LiAgAl<sub>2</sub>Se<sub>4</sub> (space group I-4) | LDA | E<sub>form</sub>: -0.83 eV/atom
RbInC<sub>2</sub>O<sub>6</sub> (space group R-3) | optB86b-vdW | E<sub>form</sub>: -1.73 eV/atom
Lu<sub>2</sub>YAlO<sub>6</sub> (space group R-3) | r²SCAN | E<sub>form</sub>: -3.58 eV/atom
Zn<sub>3</sub>Al<sub>2</sub>Se<sub>6</sub> (space group R3) | r²SCAN | E<sub>form</sub>: -0.92 eV/atom
monoclinic Sr₆SeSTe₄ (space group C2/m) | GGA-PBEsol | E<sub>form</sub>: -1.85 eV/atom
K<sub>3</sub>AuSe<sub>2</sub> (space group R-3c) | MS2 (remark: doubtful: it includes the strain energy of another functional's geometry) | E<sub>form</sub>: -0.99 eV/atom
TlPbI3 (space group R-3) | HSE06 | E<sub>form</sub>: -0.81 eV/atom
SrTiO<sub>3</sub> (space group R3c) | optB88-vdW | E<sub>form</sub>: -3.51 eV/atom [experiment: SrTiO3 (Pm-3m): formation enthalpy -1671 kJ/mol (298 K, Kubaschewski's thermochemical tables)]
ZrMoS<sub>3</sub>Te (space group P3m1) | rVV10 | E<sub>form</sub>: -0.91 eV/atom
Nb<sub>3</sub>V<sub>2</sub>CN<sub>4</sub> (space group P3m1) | PET-OMat-S (machine-learned potential) | E<sub>form</sub>: -0.95 eV/atom
NbRhNi (space group I4mm) | GGA-PBEsol | E<sub>form</sub>: -0.33 eV/atom
HgCPN (space group P2<sub>1</sub>/m) | PET-OMat-S (machine-learned potential) (remark: doubtful: it includes the strain energy of another functional's geometry) | E<sub>form</sub>: 0.28 eV/atom
Pb<sub>3</sub>CdS<sub>2</sub>Se<sub>2</sub> (space group R3m) | r²SCAN | E<sub>form</sub>: -0.67 eV/atom
Au<sub>2</sub>ZnSb (space group R3m) | HSE06 | E<sub>form</sub>: -0.04 eV/atom
In<sub>7</sub>As<sub>2</sub>Sb<sub>5</sub> (space group R3m) | r²SCAN | E<sub>form</sub>: -0.27 eV/atom
Zr<sub>4</sub>C<sub>3</sub>N (space group Cmmm) | r²SCAN | E<sub>form</sub>: -1.33 eV/atom